HSE06 gives B substituting for Ge (site 1 of 2) in GeS2 (Fdd2) (1 in 12) a calculated widest gap near the Fermi level of 1.720 eV, a calculated gap between filled and empty levels of 1.631 eV, a net spin moment of the cell of 1 μB and a largest spin moment on one atom of 0.273 μB. Experiment gives undoped GeS2 (phase not stated) a band gap of 3.4 eV. HSE06+D3(BJ) predicts that a V(Se)[0] center (site 2 of 3) in Ga4Se3S (Pmn21) (simulation box of 32 atoms) has a calculated widest gap near the Fermi level of 0.978 eV and a calculated gap between filled and empty levels of 0.978 eV. r2SCAN50 predicts that Si substituting for Ge (site 1 of 3) in SrGe2O5 (P-1) (1 in 8) has a calculated widest gap near the Fermi level of 8.597 eV and a calculated gap between filled and empty levels of 8.597 eV. PBEsol gives sanmartinite (zinc tungsten oxide) a calculated widest gap near the Fermi level of 2.845 eV and a calculated gap between filled and empty levels of 2.845 eV. HISS predicts that a V(Tl)[0] center in thallium trichlorostannate (R-3) (simulation box of 30 atoms) has a calculated widest gap near the Fermi level of 3.206 eV, a calculated gap between filled and empty levels of 1.097 eV, a net spin moment of the cell of 1 μB and a largest spin moment on one atom of 0.273 μB. HISS predicts that a Sn(Ga) center (next to 1 In and 3 Se) in InGaSe2 (P-6m2) (1 of 12 replaced) (remark: doubtful) has a calculated widest gap near the Fermi level of 0.603 eV and a net spin moment of the cell of 1 μB. HSE06 gives α-tungstia (P4/nmm) a calculated widest gap near the Fermi level of 1.723 eV and a calculated gap between filled and empty levels of 1.723 eV. Experimentally, WO3 (P21/c) has a band gap of 2.7 eV (indirect). HSE06 gives GeSiO4 (Cmmm) a calculated widest gap near the Fermi level of 5.293 eV and a calculated gap between filled and empty levels of 5.293 eV. HISS predicts that a Se(S) center (site 2 of 7) in Ag4CdGe2S7 (Cc) (1 of 14 replaced) has a calculated widest gap near the Fermi level of 2.209 eV and a calculated gap between filled and empty levels of 2.209 eV. B1WC gives Bi substituting for Zn (site 2 of 6) in CdZn6S7 (R3m) (1 in 18) a calculated widest gap near the Fermi level of 1.261 eV, a calculated gap between filled and empty levels of 1.227 eV, a net spin moment of the cell of 1 μB and a largest spin moment on one atom of 0.342 μB. HSE06 predicts that a Li(Ru)[0] center in LiSc2RuO6 (P21/c) (simulation box of 40 atoms) (remark: not the ground state) has a calculated widest gap near the Fermi level of 0.553 eV, a calculated gap between filled and empty levels of 0.553 eV, a net spin moment of the cell of 5 μB and a largest spin moment on one atom of 1.243 μB. r2SCAN gives a Te(P) center in RbGaP (C2/m) (1 of 12 replaced) a calculated widest gap near the Fermi level of 0.486 eV and a calculated gap between filled and empty levels of 0.000 eV. LDA predicts that MgZnMo2N4 (P-3m1) has a calculated widest gap near the Fermi level of 0.702 eV and a calculated gap between filled and empty levels of 0.702 eV. HSE06 predicts that a neutral Sn vacancy in BeCdSn2As4 (I-42m) (32-atom cell) has a calculated widest gap near the Fermi level of 0.274 eV and a calculated gap between filled and empty levels of 0.000 eV. r2SCAN gives a Zn(In) center (site 2 of 2) in Y3InO6 (R-3) (1 of 4 replaced) a calculated widest gap near the Fermi level of 4.170 eV and a calculated gap between filled and empty levels of 0.000 eV. Experimentally, Y1.5In0.5O3 (alloy, Ia-3) has a band gap of 4.7 eV (film, UV-vis transmission). HSE06 gives In3GaAl4N8 (P3m1) a calculated widest gap near the Fermi level of 1.369 eV and a calculated gap between filled and empty levels of 1.369 eV. r2SCAN gives a Te(Sb)[0] center (next to 2 Se and 4 Te) in a sheet of Sb2SeTe2 (simulation box of 20 atoms) (remark: doubtful) a calculated widest gap near the Fermi level of 0.348 eV. HSE06 predicts that Sn substituting for In in Mg2CuInSe4 (Cm) (1 in 6) (remark: doubtful: the moment doesn't fit the electron count, so bands are partly filled on this k-mesh) has a calculated widest gap near the Fermi level of 0.377 eV, a calculated gap between filled and empty levels of 0.000 eV, a net spin moment of the cell of 0.750 μB and a largest spin moment on one atom of 0.129 μB. HISS gives tellurium(IV) oxide (Ima2) a calculated widest gap near the Fermi level of 4.281 eV and a calculated gap between filled and empty levels of 4.281 eV. Measurements on TeO2 (amorphous) find an optical gap of 3.44 eV. r2SCAN+D3(BJ)-ATM gives Li6Ta6O17N (P1) a calculated widest gap near the Fermi level of 2.932 eV and a calculated gap between filled and empty levels of 1.338 eV. RS-DDH gives a Se(Te) center in 2H-molybdenum(IV) telluride (doped with 25% selenium) a calculated widest gap near the Fermi level of 0.899 eV and a calculated gap between filled and empty levels of 0.899 eV. When undoped MoTe2 (2H, P63/mmc) is measured, the band gap is 1.0 eV (bulk, indirect). HSE06 predicts that CdZnO2 (Cm) has a calculated widest gap near the Fermi level of 1.529 eV and a calculated gap between filled and empty levels of 1.529 eV. HSE06 gives F substituting for Cl in Cs2SnCl2At2 (I4/mmm) (1 in 10) a calculated widest gap near the Fermi level of 2.251 eV and a calculated gap between filled and empty levels of 2.251 eV. HSE06+D3(BJ) predicts that a Si(Al) center in AuAlS2 (Ibam) (1 of 8 replaced) has a calculated widest gap near the Fermi level of 1.482 eV and a calculated gap between filled and empty levels of 0.000 eV.